{"compound": "Al4Cu3PS6", "space_group": "R3", "method": "r²SCAN", "average volume per atom [A^3/atom]": 19}
{"compound": "W3LaSrNaO12", "space_group": "I-4", "method": "HSE06", "average volume per atom [A^3/atom]": 14}
{"compound": "Ni2CaO4", "space_group": "Fddd", "method": "HSE06", "average volume per atom [A^3/atom]": 11}
{"compound": "NiAcF6", "space_group": "P-1", "method": "r2SCAN+U", "average volume per atom [A^3/atom]": 12}
{"compound": "AcPt4In", "space_group": "F-43m", "method": "r²SCAN", "average volume per atom [A^3/atom]": 20}
{"compound": "NaYP2S6", "space_group": "P-1", "method": "r²SCAN", "average volume per atom [A^3/atom]": 23}
{"compound": "PtLa12Ca2Te13", "space_group": "R-3", "method": "r2SCAN+rVV10", "average volume per atom [A^3/atom]": 33}
{"compound": "P2Te3", "space_group": "P2_1/c", "method": "HSE06+D3", "average volume per atom [A^3/atom]": 26}
{"compound": "SrGe", "space_group": "P2_12_12_1", "method": "r²SCAN", "average volume per atom [A^3/atom]": 29, "expt.": "SrGe (Cmcm): volume 28.46 Å³/atom (diffraction)"}
{"compound": "IrTiLa2O6", "space_group": "P2_1/c", "method": "r²SCAN", "average volume per atom [A^3/atom]": 13}
{"compound": "Cs8(SH)4(SeH)3F", "space_group": "Pm", "method": "r2SCAN+rVV10", "average volume per atom [A^3/atom]": 27}
{"compound": "ordered Cs0.5Rb0.5Sc2Hf3N6", "space_group": "Pmma", "method": "r²SCAN", "average volume per atom [A^3/atom]": 13}
{"compound": "ErOF", "space_group": "P2_1/c", "method": "r²SCAN", "average volume per atom [A^3/atom]": 14}
{"compound": "Zr8Sc12CsB4S18", "space_group": "Pmm2", "method": "r2SCAN+rVV10", "average volume per atom [A^3/atom]": 19}
{"compound": "AlCu9", "space_group": "Pmmn", "method": "r²SCAN", "average volume per atom [A^3/atom]": 12}
{"compound": "Au2Nb3", "space_group": "I4/mmm", "system": "no spin", "method": "r²SCAN", "average volume per atom [A^3/atom]": 18, "expt.": "Au2Nb3 (I4/mmm): volume 17.34 Å³/atom (diffraction)"}